Relaxed structures from a DFT study of interstitial Mn in Ge (Fd-3m)

They can include metastable forms and reference structures, such as a clean host or a free molecule. Learned potentials proposed many of the starting structures, and made any amorphous part.

A periodic cell (Ge54Mn, charge +3), relaxed in HSE06:
55
Lattice="8.5147 -8.5147 0 8.5147 0 8.5147 0 -8.5147 8.5147" pbc="T T T"
Ge 7.79 -6.387 2.135
Ge 4.965 -3.561 2.135
Ge 2.103 -0.733 2.136
Ge 6.384 -7.805 3.542
Ge 3.549 -4.969 3.542
Ge 9.221 -10.646 3.573
Ge 7.797 -9.218 4.971
Ge 4.967 -6.387 4.959
Ge 10.614 -6.366 4.986
Ge 2.136 -3.555 4.971
Ge 7.795 -3.556 4.968
Ge 4.985 -0.734 4.983
Ge 9.227 -13.468 6.393
Ge 6.4 -10.644 6.392
Ge 12.048 -10.643 6.39
Ge 3.556 -7.798 6.371
Ge 9.221 -7.819 6.392
Ge 6.378 -4.974 6.369
Ge 7.815 -12.054 7.807
Ge 4.967 -9.216 7.794
Ge 10.634 -9.233 7.806
Ge 2.139 -6.388 7.795
Ge 7.794 -6.386 7.793
Ge 13.482 -6.385 7.811
Ge 4.966 -3.557 7.792
Ge 10.59 -3.498 7.903
Ge 7.854 -0.764 7.902
Ge 9.243 -16.287 9.229
Ge 6.397 -13.472 9.195
Ge 12.048 -13.466 9.212
Ge 14.864 -10.666 9.231
Ge 3.581 -10.623 9.23
Ge 9.225 -10.643 9.219
Ge 6.401 -7.821 9.212
Ge 12.052 -7.815 9.194
Ge 9.203 -5.004 9.23
Ge 10.639 -12.058 10.634
Ge 7.811 -9.227 10.634
Ge 13.481 -9.211 10.648
Ge 4.965 -6.388 10.601
Ge 10.658 -6.387 10.649
Ge 7.826 -3.53 10.647
Ge 12.057 -16.324 12.023
Ge 9.224 -13.469 12.029
Ge 14.903 -13.482 12.028
Ge 6.4 -10.643 12.029
Ge 12.05 -10.644 12.032
Ge 9.225 -7.818 12.032
Mn 13.487 -14.896 13.518
Ge 13.462 -12.037 13.501
Ge 10.654 -9.216 13.484
Ge 7.836 -6.408 13.504
Ge 14.97 -16.39 14.906
Ge 11.994 -13.411 14.906
Ge 9.224 -10.644 14.857

A periodic cell (Ge54Mn, charge +3, net moment 4 μB), relaxed in HSE06:
55
Lattice="8.5147 -8.5147 0 8.5147 0 8.5147 0 -8.5147 8.5147" pbc="T T T"
Ge 7.797 -6.384 2.139
Ge 4.969 -3.555 2.138
Ge 2.069 -0.768 2.08
Ge 6.384 -7.804 3.543
Ge 3.55 -4.968 3.543
Ge 9.224 -10.643 3.587
Ge 7.793 -9.216 4.967
Ge 4.967 -6.386 4.957
Ge 10.594 -6.387 4.975
Ge 2.139 -3.559 4.967
Ge 7.798 -3.555 4.965
Ge 4.966 -0.758 4.974
Ge 9.234 -13.465 6.399
Ge 12.043 -10.653 6.4
Ge 6.403 -10.636 6.399
Ge 3.553 -7.801 6.371
Ge 9.212 -7.825 6.4
Ge 6.381 -4.971 6.371
Ge 7.813 -12.056 7.809
Ge 4.967 -9.213 7.791
Ge 10.633 -9.234 7.81
Ge 2.141 -6.387 7.792
Ge 7.791 -6.386 7.792
Ge 4.966 -3.56 7.791
Ge 13.48 -6.388 7.863
Ge 10.586 -3.492 7.876
Ge 7.862 -0.766 7.876
Ge 9.23 -16.28 9.222
Ge 6.405 -13.462 9.227
Ge 12.047 -13.467 9.21
Ge 3.587 -10.637 9.222
Ge 9.223 -10.645 9.225
Ge 14.86 -10.649 9.221
Ge 6.401 -7.821 9.21
Ge 12.04 -7.828 9.228
Ge 9.219 -5.009 9.221
Ge 10.639 -12.06 10.637
Ge 7.809 -9.228 10.637
Ge 4.967 -6.387 10.589
Ge 7.868 -3.487 10.589
Ge 13.479 -9.218 10.654
Ge 10.651 -6.389 10.655
Ge 12.002 -16.38 11.98
Ge 9.22 -13.467 12.043
Ge 14.965 -13.418 11.975
Ge 6.401 -10.647 12.043
Ge 12.046 -10.641 12.043
Ge 9.228 -7.821 12.044
Mn 13.484 -14.898 13.524
Ge 13.481 -12.018 13.487
Ge 10.651 -9.218 13.48
Ge 7.852 -6.387 13.488
Ge 9.225 -10.643 14.87
Ge 14.978 -16.398 14.963
Ge 11.985 -13.405 14.963

A periodic cell (Ge54Mn, charge -1, net moment 2 μB), relaxed in HSE06 with forces of up to 0.23 eV/Å left:
55
Lattice="8.5147 -8.5147 0 8.5147 0 8.5147 0 -8.5147 8.5147" pbc="T T T"
Ge 7.794 -6.365 2.114
Ge 4.98 -3.565 2.103
Ge 2.124 -0.701 2.155
Ge 6.387 -7.807 3.541
Ge 3.547 -4.971 3.538
Ge 9.219 -10.647 3.579
Ge 7.814 -3.549 4.939
Ge 5.021 -0.782 4.917
Ge 7.804 -9.211 4.975
Ge 4.97 -6.385 4.953
Ge 10.621 -6.319 4.951
Ge 2.139 -3.557 4.968
Ge 9.22 -13.495 6.388
Ge 6.378 -10.646 6.394
Ge 12.082 -10.646 6.382
Ge 3.544 -7.811 6.377
Ge 9.242 -7.785 6.383
Ge 6.395 -4.964 6.38
Ge 13.5 -6.337 7.69
Ge 7.806 -12.066 7.787
Ge 4.965 -9.221 7.793
Ge 10.676 -9.203 7.772
Ge 2.133 -6.388 7.793
Ge 7.809 -6.385 7.788
Ge 4.969 -3.555 7.791
Ge 10.553 -3.454 7.896
Ge 7.851 -0.764 7.876
Ge 6.373 -13.495 9.193
Ge 12.056 -13.481 9.222
Ge 9.243 -10.638 9.19
Ge 6.397 -7.819 9.213
Ge 12.104 -7.765 9.173
Ge 9.238 -16.3 9.254
Ge 14.876 -10.668 9.261
Ge 3.562 -10.615 9.264
Ge 9.192 -4.984 9.265
Ge 10.639 -12.059 10.613
Ge 7.816 -9.24 10.601
Ge 13.466 -9.208 10.624
Ge 4.961 -6.406 10.581
Ge 10.66 -6.399 10.617
Ge 7.788 -3.557 10.679
Ge 6.418 -10.682 12.031
Ge 9.233 -7.832 12.034
Ge 12.08 -16.335 12.086
Ge 9.212 -13.46 12.053
Ge 14.875 -13.519 12.077
Ge 12.046 -10.643 12.051
Ge 13.429 -12.028 13.502
Ge 10.637 -9.232 13.465
Ge 7.854 -6.44 13.474
Mn 13.459 -14.886 13.643
Ge 14.997 -16.472 14.934
Ge 9.201 -10.634 14.9
Ge 11.901 -13.348 15.002

A periodic cell (Ge54Mn, charge -1, net moment 4 μB), relaxed in HSE06 with forces of up to 0.23 eV/Å left:
55
Lattice="8.5147 -8.5147 0 8.5147 0 8.5147 0 -8.5147 8.5147" pbc="T T T"
Ge 7.793 -6.373 2.108
Ge 4.974 -3.559 2.107
Ge 2.12 -0.706 2.147
Ge 6.385 -7.803 3.544
Ge 3.548 -4.97 3.544
Ge 9.217 -10.648 3.585
Ge 5.003 -0.759 4.949
Ge 7.795 -9.221 4.977
Ge 4.967 -6.386 4.961
Ge 10.622 -6.339 4.967
Ge 2.129 -3.561 4.974
Ge 7.816 -3.543 4.95
Ge 9.213 -13.502 6.388
Ge 6.365 -10.652 6.39
Ge 12.072 -10.644 6.385
Ge 3.54 -7.811 6.386
Ge 9.236 -7.796 6.383
Ge 6.396 -4.961 6.385
Ge 13.485 -6.37 7.665
Ge 7.796 -12.071 7.789
Ge 4.96 -9.229 7.8
Ge 10.662 -9.213 7.788
Ge 2.121 -6.391 7.799
Ge 7.819 -6.381 7.794
Ge 4.974 -3.543 7.797
Ge 10.541 -3.438 7.889
Ge 7.888 -0.798 7.875
Ge 6.359 -13.505 9.186
Ge 12.056 -13.477 9.203
Ge 9.232 -10.643 9.198
Ge 6.4 -7.816 9.199
Ge 12.102 -7.771 9.177
Ge 9.236 -16.311 9.258
Ge 14.889 -10.664 9.267
Ge 3.553 -10.616 9.269
Ge 9.203 -4.977 9.268
Ge 4.974 -6.388 10.548
Ge 10.647 -12.054 10.622
Ge 7.819 -9.229 10.618
Ge 13.471 -9.211 10.618
Ge 10.661 -6.398 10.614
Ge 7.789 -3.562 10.674
Ge 12.081 -16.315 12.042
Ge 9.23 -13.469 12.048
Ge 6.405 -10.649 12.041
Ge 9.238 -7.818 12.05
Ge 14.879 -13.514 12.069
Ge 12.056 -10.638 12.059
Ge 13.435 -12.035 13.482
Ge 10.64 -9.231 13.46
Ge 7.844 -6.436 13.468
Mn 13.468 -14.895 13.578
Ge 9.22 -10.634 14.904
Ge 15.01 -16.455 14.973
Ge 11.92 -13.35 15.006

A periodic cell (Ge54Mn, charge -3, net moment 2 μB), relaxed in HSE06 with forces of up to 0.12 eV/Å left:
55
Lattice="8.5147 -8.5147 0 8.5147 0 8.5147 0 -8.5147 8.5147" pbc="T T T"
Ge 7.8 -6.37 2.096
Ge 4.998 -3.555 2.052
Ge 2.173 -0.736 2.144
Ge 9.195 -10.652 3.544
Ge 6.395 -7.822 3.526
Ge 3.575 -4.962 3.511
Ge 10.536 -6.365 4.758
Ge 4.996 -6.371 4.938
Ge 2.151 -3.543 4.937
Ge 7.816 -3.51 4.933
Ge 5.055 -0.764 4.931
Ge 7.768 -9.256 4.974
Ge 6.303 -10.695 6.349
Ge 9.216 -7.782 6.316
Ge 9.246 -13.499 6.365
Ge 12.106 -10.656 6.379
Ge 3.576 -7.8 6.38
Ge 6.418 -4.951 6.382
Ge 11.31 -5.816 7.101
Ge 10.854 -3.431 7.511
Ge 7.825 -12.04 7.744
Ge 10.693 -9.176 7.725
Ge 13.681 -6.502 7.698
Ge 5.038 -9.181 7.806
Ge 2.164 -6.376 7.804
Ge 7.883 -6.327 7.79
Ge 4.987 -3.554 7.815
Ge 7.907 -0.81 7.864
Ge 9.322 -4.79 9.135
Ge 6.42 -13.506 9.153
Ge 3.57 -10.624 9.183
Ge 9.278 -10.618 9.156
Ge 12.159 -7.795 9.17
Ge 6.44 -7.748 9.221
Ge 9.272 -16.317 9.258
Ge 12.086 -13.486 9.274
Ge 14.918 -10.682 9.296
Ge 10.697 -6.321 10.502
Ge 10.666 -12.002 10.624
Ge 7.859 -9.209 10.59
Ge 13.459 -9.263 10.651
Ge 5.043 -6.359 10.678
Ge 7.765 -3.644 10.7
Ge 9.163 -13.402 11.988
Ge 6.437 -10.666 12.002
Ge 9.282 -7.721 11.964
Ge 12.126 -16.37 12.08
Ge 12.083 -10.646 12.134
Ge 14.776 -13.383 12.266
Ge 10.646 -9.143 13.394
Ge 7.833 -6.39 13.409
Mn 13.031 -14.53 13.774
Ge 12.89 -12.043 13.995
Ge 9.268 -10.586 14.838
Ge 15.103 -16.464 14.902

A periodic cell (Ge54Mn, charge -2, net moment 1 μB), relaxed in HSE06 with forces of up to 0.24 eV/Å left:
55
Lattice="8.5147 -8.5147 0 8.5147 0 8.5147 0 -8.5147 8.5147" pbc="T T T"
Ge 7.784 -6.376 2.09
Ge 4.982 -3.565 2.078
Ge 2.135 -0.669 2.197
Ge 6.396 -7.819 3.534
Ge 3.552 -4.97 3.522
Ge 9.224 -10.638 3.598
Ge 4.976 -6.389 4.941
Ge 7.817 -3.561 4.932
Ge 7.782 -9.233 4.997
Ge 10.61 -6.282 4.987
Ge 2.148 -3.562 4.972
Ge 5.042 -0.775 4.955
Ge 9.234 -13.507 6.386
Ge 6.326 -10.7 6.364
Ge 12.091 -10.656 6.388
Ge 3.557 -7.81 6.386
Ge 9.245 -7.792 6.378
Ge 6.404 -4.975 6.386
Ge 13.494 -6.397 7.637
Ge 7.785 -12.093 7.761
Ge 4.977 -9.234 7.795
Ge 10.664 -9.224 7.772
Ge 2.151 -6.385 7.811
Ge 7.821 -6.396 7.804
Ge 4.98 -3.561 7.805
Ge 7.867 -0.752 7.828
Ge 10.501 -3.381 7.934
Ge 12.121 -7.784 9.149
Ge 6.345 -13.534 9.156
Ge 12.09 -13.494 9.249
Ge 9.234 -10.68 9.177
Ge 14.907 -10.652 9.245
Ge 6.41 -7.834 9.228
Ge 9.245 -16.312 9.255
Ge 3.554 -10.581 9.291
Ge 9.181 -4.96 9.276
Ge 10.646 -12.072 10.625
Ge 7.835 -9.267 10.604
Ge 13.471 -9.215 10.611
Ge 5.001 -6.409 10.611
Ge 10.678 -6.398 10.584
Ge 7.788 -3.539 10.689
Ge 9.198 -13.483 12.041
Ge 6.411 -10.691 12.035
Ge 12.064 -10.639 12.044
Ge 9.274 -7.848 12.012
Ge 12.112 -16.343 12.138
Ge 14.963 -13.525 12.098
Ge 10.674 -9.226 13.439
Ge 7.896 -6.453 13.447
Mn 13.273 -14.604 13.498
Ge 13.317 -12.092 13.533
Ge 14.986 -16.395 14.927
Ge 9.216 -10.62 14.867
Ge 11.821 -13.377 15.156

A periodic cell (Ge54Mn, charge +3, net moment 4 μB), relaxed in HSE06 with forces of up to 0.25 eV/Å left:
55
Lattice="8.5147 -8.5147 0 8.5147 0 8.5147 0 -8.5147 8.5147" pbc="T T T"
Ge 7.801 -6.388 2.139
Ge 4.965 -3.551 2.139
Ge 2.072 -0.766 2.089
Ge 6.382 -7.802 3.541
Ge 3.553 -4.969 3.541
Ge 9.222 -10.646 3.584
Ge 7.794 -9.214 4.963
Ge 4.967 -6.386 4.957
Ge 10.598 -6.377 4.968
Ge 2.14 -3.559 4.963
Ge 7.801 -3.551 4.969
Ge 4.976 -0.754 4.967
Ge 9.232 -13.465 6.395
Ge 6.403 -10.637 6.394
Ge 12.045 -10.649 6.394
Ge 3.553 -7.801 6.366
Ge 9.217 -7.822 6.394
Ge 6.382 -4.97 6.364
Ge 7.812 -12.056 7.808
Ge 4.962 -9.217 7.785
Ge 10.636 -9.231 7.808
Ge 2.138 -6.393 7.786
Ge 7.795 -6.381 7.785
Ge 4.971 -3.556 7.784
Ge 13.482 -6.386 7.87
Ge 10.575 -3.484 7.891
Ge 7.871 -0.779 7.892
Ge 9.236 -16.282 9.224
Ge 6.409 -13.459 9.233
Ge 12.044 -13.463 9.195
Ge 14.86 -10.657 9.226
Ge 3.586 -10.632 9.224
Ge 9.224 -10.643 9.222
Ge 6.403 -7.823 9.196
Ge 12.04 -7.827 9.233
Ge 9.212 -5.009 9.225
Ge 10.641 -12.059 10.63
Ge 7.809 -9.226 10.63
Ge 4.967 -6.386 10.576
Ge 7.857 -3.498 10.603
Ge 13.483 -9.22 10.654
Ge 10.649 -6.384 10.655
Ge 12.018 -16.364 11.976
Ge 9.216 -13.458 12.037
Ge 14.942 -13.44 11.985
Ge 6.41 -10.65 12.036
Ge 12.04 -10.636 12.039
Ge 9.232 -7.827 12.04
Ge 13.475 -12.02 13.48
Ge 10.648 -9.22 13.485
Ge 7.849 -6.394 13.483
Mn 13.466 -14.919 13.602
Ge 9.225 -10.644 14.87
Ge 14.994 -16.408 14.966
Ge 11.977 -13.389 14.964

A periodic cell (Ge54Mn, charge +2, net moment 5 μB), relaxed in DD-RSH-CAM with forces of up to 0.21 eV/Å left:
55
Lattice="8.5147 -8.5147 0 8.5147 0 8.5147 0 -8.5147 8.5147" pbc="T T T"
Ge 7.797 -6.384 2.134
Ge 4.97 -3.555 2.134
Ge 2.054 -0.784 2.055
Ge 9.223 -10.645 3.6
Ge 6.381 -7.8 3.551
Ge 3.554 -4.971 3.551
Ge 7.79 -9.211 4.961
Ge 4.968 -6.386 4.953
Ge 10.594 -6.391 4.962
Ge 2.142 -3.562 4.96
Ge 7.797 -3.555 4.958
Ge 4.961 -0.756 4.961
Ge 9.234 -13.463 6.408
Ge 12.043 -10.652 6.407
Ge 6.405 -10.635 6.407
Ge 3.554 -7.799 6.375
Ge 9.214 -7.825 6.408
Ge 6.381 -4.971 6.374
Ge 7.814 -12.054 7.806
Ge 4.966 -9.212 7.782
Ge 10.634 -9.233 7.806
Ge 2.143 -6.388 7.782
Ge 7.79 -6.386 7.782
Ge 4.967 -3.562 7.781
Ge 13.481 -6.387 7.86
Ge 10.575 -3.484 7.873
Ge 7.87 -0.777 7.873
Ge 9.227 -16.276 9.226
Ge 6.408 -13.459 9.238
Ge 12.048 -13.467 9.215
Ge 3.591 -10.64 9.225
Ge 9.224 -10.643 9.238
Ge 14.855 -10.648 9.227
Ge 6.401 -7.82 9.215
Ge 12.04 -7.828 9.239
Ge 9.221 -5.014 9.227
Ge 10.643 -12.061 10.633
Ge 7.807 -9.224 10.633
Ge 13.479 -9.216 10.65
Ge 4.968 -6.386 10.586
Ge 7.876 -3.478 10.57
Ge 10.653 -6.389 10.651
Ge 11.986 -16.396 11.971
Ge 14.976 -13.408 11.979
Ge 9.219 -13.464 12.05
Ge 6.403 -10.647 12.05
Ge 12.046 -10.639 12.052
Ge 9.23 -7.823 12.052
Mn 13.469 -14.913 13.534
Ge 13.487 -12.017 13.475
Ge 10.653 -9.217 13.475
Ge 7.853 -6.382 13.476
Ge 9.225 -10.643 14.869
Ge 14.988 -16.402 14.981
Ge 11.98 -13.395 14.981

A periodic cell (Ge54Mn, charge +1, net moment 4 μB), relaxed in DD-RSH-CAM with forces of up to 0.11 eV/Å left:
55
Lattice="8.5147 -8.5147 0 8.5147 0 8.5147 0 -8.5147 8.5147" pbc="T T T"
Ge 7.797 -6.382 2.13
Ge 4.972 -3.554 2.129
Ge 2.056 -0.782 2.067
Ge 6.381 -7.804 3.549
Ge 3.549 -4.971 3.548
Ge 9.211 -10.656 3.595
Ge 7.796 -9.212 4.967
Ge 4.964 -6.388 4.957
Ge 10.615 -6.384 4.961
Ge 2.141 -3.557 4.966
Ge 7.802 -3.55 4.955
Ge 4.969 -0.733 4.963
Ge 9.232 -13.474 6.403
Ge 6.394 -10.633 6.406
Ge 12.053 -10.645 6.401
Ge 3.546 -7.805 6.384
Ge 9.223 -7.815 6.402
Ge 6.386 -4.968 6.378
Ge 7.8 -12.067 7.798
Ge 4.967 -9.212 7.794
Ge 10.637 -9.232 7.804
Ge 2.139 -6.384 7.794
Ge 7.802 -6.384 7.785
Ge 13.475 -6.399 7.813
Ge 4.97 -3.551 7.784
Ge 10.581 -3.485 7.864
Ge 7.873 -0.777 7.867
Ge 9.227 -16.285 9.233
Ge 6.387 -13.48 9.227
Ge 12.055 -13.468 9.217
Ge 9.219 -10.652 9.225
Ge 3.581 -10.641 9.231
Ge 14.862 -10.646 9.239
Ge 6.401 -7.814 9.218
Ge 12.049 -7.818 9.23
Ge 9.223 -5.006 9.236
Ge 10.64 -12.059 10.631
Ge 7.81 -9.229 10.631
Ge 13.47 -9.216 10.643
Ge 4.962 -6.394 10.583
Ge 10.651 -6.399 10.643
Ge 7.844 -3.511 10.593
Ge 11.983 -16.396 11.977
Ge 14.954 -13.429 12.015
Ge 9.222 -13.467 12.057
Ge 6.399 -10.643 12.058
Ge 12.036 -10.631 12.059
Ge 9.236 -7.832 12.061
Mn 13.489 -14.893 13.519
Ge 13.478 -11.983 13.452
Ge 10.645 -9.224 13.475
Ge 7.878 -6.398 13.457
Ge 9.225 -10.647 14.887
Ge 15.013 -16.398 14.987
Ge 11.989 -13.367 14.977

A periodic cell (Ge54Mn, net moment 3 μB), relaxed in DD-RSH-CAM:
55
Lattice="8.5147 -8.5147 0 8.5147 0 8.5147 0 -8.5147 8.5147" pbc="T T T"
Ge 7.798 -6.372 2.127
Ge 4.978 -3.555 2.127
Ge 2.095 -0.741 2.098
Ge 9.222 -10.645 3.586
Ge 6.385 -7.802 3.551
Ge 3.549 -4.969 3.55
Ge 4.99 -0.763 4.948
Ge 7.799 -9.218 4.971
Ge 4.969 -6.383 4.963
Ge 10.601 -6.355 4.953
Ge 2.134 -3.556 4.971
Ge 7.811 -3.544 4.961
Ge 9.218 -13.484 6.393
Ge 6.384 -10.645 6.396
Ge 12.061 -10.644 6.394
Ge 3.544 -7.807 6.387
Ge 9.23 -7.807 6.39
Ge 6.392 -4.962 6.391
Ge 7.803 -12.064 7.799
Ge 4.967 -9.227 7.786
Ge 10.649 -9.22 7.793
Ge 2.123 -6.384 7.786
Ge 7.809 -6.391 7.787
Ge 13.483 -6.383 7.769
Ge 4.964 -3.547 7.79
Ge 10.571 -3.479 7.881
Ge 7.871 -0.782 7.88
Ge 9.233 -16.29 9.247
Ge 6.382 -13.483 9.218
Ge 12.041 -13.469 9.204
Ge 3.576 -10.631 9.248
Ge 9.229 -10.64 9.22
Ge 6.4 -7.828 9.201
Ge 12.069 -7.801 9.215
Ge 9.211 -5.003 9.25
Ge 14.867 -10.659 9.253
Ge 4.978 -6.378 10.526
Ge 10.641 -12.057 10.631
Ge 7.81 -9.23 10.628
Ge 13.471 -9.215 10.642
Ge 10.653 -6.4 10.64
Ge 7.83 -3.528 10.625
Ge 12.041 -16.347 11.979
Ge 14.916 -13.465 12.005
Ge 9.22 -13.461 12.064
Ge 6.407 -10.65 12.063
Ge 12.046 -10.637 12.066
Ge 9.23 -7.824 12.062
Mn 13.467 -14.914 13.528
Ge 13.468 -12.012 13.469
Ge 10.642 -9.225 13.474
Ge 7.849 -6.411 13.469
Ge 9.225 -10.641 14.902
Ge 15.009 -16.441 14.982
Ge 11.951 -13.361 14.985

A periodic cell (Ge54Mn, net moment 5 μB), relaxed in DD-RSH-CAM:
55
Lattice="8.5147 -8.5147 0 8.5147 0 8.5147 0 -8.5147 8.5147" pbc="T T T"
Ge 7.794 -6.379 2.117
Ge 4.972 -3.557 2.117
Ge 2.064 -0.773 2.07
Ge 6.382 -7.803 3.547
Ge 3.549 -4.971 3.547
Ge 9.217 -10.649 3.601
Ge 7.805 -3.546 4.946
Ge 7.794 -9.214 4.972
Ge 4.966 -6.387 4.96
Ge 10.619 -6.375 4.958
Ge 2.137 -3.558 4.971
Ge 4.979 -0.733 4.959
Ge 9.225 -13.488 6.396
Ge 6.378 -10.64 6.398
Ge 12.066 -10.647 6.397
Ge 3.543 -7.808 6.386
Ge 9.224 -7.803 6.397
Ge 6.391 -4.965 6.383
Ge 7.795 -12.07 7.789
Ge 4.964 -9.217 7.798
Ge 10.648 -9.222 7.793
Ge 2.133 -6.388 7.799
Ge 7.808 -6.379 7.796
Ge 13.473 -6.396 7.757
Ge 4.975 -3.549 7.796
Ge 10.547 -3.436 7.87
Ge 7.911 -0.812 7.871
Ge 9.227 -16.295 9.24
Ge 6.373 -13.494 9.207
Ge 12.059 -13.474 9.223
Ge 3.573 -10.636 9.241
Ge 9.221 -10.648 9.206
Ge 14.876 -10.645 9.245
Ge 6.396 -7.809 9.222
Ge 12.068 -7.801 9.216
Ge 9.228 -4.991 9.241
Ge 10.638 -12.052 10.623
Ge 7.816 -9.231 10.623
Ge 13.473 -9.217 10.631
Ge 4.964 -6.392 10.601
Ge 10.653 -6.396 10.63
Ge 7.853 -3.501 10.594
Ge 11.98 -16.398 12.004
Ge 14.97 -13.417 12.02
Ge 9.224 -13.468 12.053
Ge 6.399 -10.643 12.053
Ge 12.045 -10.637 12.059
Ge 9.233 -7.824 12.058
Mn 13.481 -14.901 13.535
Ge 13.46 -12.018 13.463
Ge 10.644 -9.226 13.461
Ge 7.85 -6.41 13.461
Ge 9.226 -10.642 14.885
Ge 15.013 -16.423 15.019
Ge 11.957 -13.374 15.018

A periodic cell (Ge54Mn, charge +3), relaxed in DD-RSH-CAM with forces of up to 0.14 eV/Å left:
55
Lattice="8.5147 -8.5147 0 8.5147 0 8.5147 0 -8.5147 8.5147" pbc="T T T"
Ge 7.792 -6.384 2.139
Ge 4.966 -3.562 2.137
Ge 2.092 -0.745 2.124
Ge 6.384 -7.804 3.54
Ge 3.551 -4.97 3.542
Ge 9.223 -10.647 3.578
Ge 7.796 -9.217 4.973
Ge 4.967 -6.388 4.959
Ge 10.618 -6.362 4.98
Ge 2.139 -3.558 4.974
Ge 7.794 -3.552 4.969
Ge 4.989 -0.746 4.979
Ge 9.227 -13.468 6.39
Ge 6.394 -10.648 6.386
Ge 12.049 -10.644 6.387
Ge 3.555 -7.799 6.367
Ge 9.225 -7.813 6.385
Ge 6.378 -4.973 6.365
Ge 7.814 -12.053 7.81
Ge 4.967 -9.215 7.792
Ge 10.634 -9.231 7.807
Ge 2.137 -6.388 7.794
Ge 7.792 -6.386 7.791
Ge 13.478 -6.382 7.836
Ge 4.966 -3.556 7.79
Ge 10.578 -3.485 7.904
Ge 7.852 -0.761 7.901
Ge 9.239 -16.285 9.226
Ge 6.398 -13.47 9.202
Ge 12.048 -13.467 9.204
Ge 14.862 -10.663 9.227
Ge 3.585 -10.625 9.226
Ge 9.227 -10.645 9.22
Ge 6.398 -7.819 9.209
Ge 12.051 -7.818 9.203
Ge 9.206 -5.008 9.226
Ge 10.641 -12.061 10.64
Ge 7.81 -9.227 10.635
Ge 4.962 -6.385 10.599
Ge 7.84 -3.519 10.635
Ge 13.48 -9.212 10.652
Ge 10.658 -6.387 10.652
Ge 12.046 -16.348 12.009
Ge 9.219 -13.469 12.036
Ge 14.927 -13.469 12.011
Ge 6.399 -10.649 12.026
Ge 12.05 -10.639 12.035
Ge 9.231 -7.818 12.029
Mn 13.494 -14.901 13.517
Ge 13.459 -12.04 13.493
Ge 10.65 -9.215 13.485
Ge 7.844 -6.411 13.502
Ge 14.968 -16.392 14.926
Ge 11.991 -13.407 14.941
Ge 9.218 -10.637 14.861

A periodic cell (Ge54Mn, charge -1, net moment 2 μB), relaxed in DD-RSH-CAM with forces of up to 0.20 eV/Å left:
55
Lattice="8.5147 -8.5147 0 8.5147 0 8.5147 0 -8.5147 8.5147" pbc="T T T"
Ge 7.798 -6.367 2.121
Ge 4.979 -3.557 2.115
Ge 2.091 -0.734 2.108
Ge 6.388 -7.804 3.544
Ge 3.549 -4.971 3.539
Ge 9.215 -10.649 3.599
Ge 7.807 -3.553 4.938
Ge 5.003 -0.777 4.939
Ge 7.796 -9.21 4.982
Ge 4.971 -6.384 4.952
Ge 10.597 -6.344 4.973
Ge 2.14 -3.562 4.969
Ge 9.212 -13.492 6.386
Ge 12.07 -10.654 6.392
Ge 6.377 -10.648 6.402
Ge 3.549 -7.802 6.389
Ge 9.223 -7.801 6.405
Ge 6.394 -4.964 6.384
Ge 13.515 -6.34 7.728
Ge 7.814 -12.058 7.785
Ge 4.969 -9.216 7.798
Ge 10.664 -9.213 7.785
Ge 2.132 -6.379 7.792
Ge 7.8 -6.391 7.795
Ge 4.966 -3.556 7.789
Ge 10.545 -3.452 7.881
Ge 7.88 -0.795 7.868
Ge 9.229 -16.292 9.24
Ge 6.387 -13.474 9.209
Ge 12.051 -13.47 9.226
Ge 14.867 -10.659 9.249
Ge 9.237 -10.642 9.216
Ge 6.402 -7.826 9.229
Ge 12.098 -7.775 9.179
Ge 3.566 -10.628 9.25
Ge 9.207 -4.998 9.254
Ge 10.651 -12.047 10.624
Ge 7.826 -9.227 10.62
Ge 13.469 -9.204 10.63
Ge 4.945 -6.422 10.557
Ge 10.667 -6.401 10.621
Ge 7.82 -3.529 10.632
Ge 12.022 -16.377 12.041
Ge 14.907 -13.476 12.002
Ge 6.41 -10.662 12.04
Ge 9.225 -13.46 12.053
Ge 12.059 -10.636 12.064
Ge 9.236 -7.814 12.05
Ge 13.447 -12.02 13.496
Ge 10.65 -9.216 13.467
Ge 7.843 -6.432 13.474
Mn 13.465 -14.896 13.564
Ge 9.216 -10.639 14.876
Ge 14.995 -16.473 14.982
Ge 11.917 -13.361 15.022

A periodic cell (Ge54Mn, charge -3, net moment 2 μB), relaxed in DD-RSH-CAM:
55
Lattice="8.5147 -8.5147 0 8.5147 0 8.5147 0 -8.5147 8.5147" pbc="T T T"
Ge 7.813 -6.369 2.124
Ge 4.996 -3.535 2.065
Ge 2.143 -0.775 2.068
Ge 9.195 -10.655 3.528
Ge 6.39 -7.816 3.538
Ge 3.574 -4.958 3.511
Ge 10.511 -6.48 4.8
Ge 7.75 -9.279 4.95
Ge 4.987 -6.365 4.944
Ge 2.149 -3.539 4.926
Ge 7.799 -3.509 4.934
Ge 5.016 -0.726 4.947
Ge 9.252 -13.481 6.379
Ge 6.301 -10.695 6.354
Ge 12.087 -10.653 6.386
Ge 3.572 -7.794 6.389
Ge 9.158 -7.849 6.357
Ge 6.404 -4.949 6.389
Ge 11.249 -5.915 7.149
Ge 7.822 -12.032 7.753
Ge 5.041 -9.171 7.808
Ge 10.691 -9.187 7.751
Ge 13.655 -6.456 7.764
Ge 2.166 -6.366 7.817
Ge 7.872 -6.317 7.782
Ge 4.981 -3.548 7.813
Ge 7.892 -0.798 7.845
Ge 3.572 -10.663 9.139
Ge 9.379 -4.787 9.067
Ge 9.248 -16.31 9.247
Ge 6.44 -13.478 9.2
Ge 9.274 -10.627 9.186
Ge 12.159 -7.822 9.215
Ge 6.44 -7.733 9.225
Ge 12.093 -13.474 9.29
Ge 14.917 -10.67 9.284
Ge 10.692 -6.316 10.509
Ge 7.86 -9.187 10.591
Ge 7.825 -3.629 10.611
Ge 10.668 -12.012 10.65
Ge 13.468 -9.281 10.684
Ge 5.074 -6.323 10.683
Ge 12.093 -16.394 11.978
Ge 9.194 -13.427 12.036
Ge 6.423 -10.621 12.008
Ge 9.27 -7.702 11.977
Ge 14.846 -13.275 12.228
Ge 12.065 -10.641 12.16
Ge 10.63 -9.13 13.408
Ge 7.825 -6.347 13.413
Mn 13.142 -14.602 13.725
Ge 12.923 -12.058 13.976
Ge 9.265 -10.604 14.836
Ge 15.077 -16.414 14.914
Ge 10.933 -11.982 15.913
